Q: What does EV93 give for hexagonal Mn3Sn (P6_3/mmc, No. 194) (P = 2 GPa)?
A: The net spin moment is 2.47 μB/atom.

Task: estimate the HSE06 result for infinite-layer SrCuO2.
Answer: theoretical VBM–CBM gap 0.00 eV
Measurements on SrCuO2 (Cmcm) find an optical gap of 1.42 eV (roughly, for light polarised along the Cu–O chains, at 300 K, by optical absorption and photoreflectance, on a single crystal).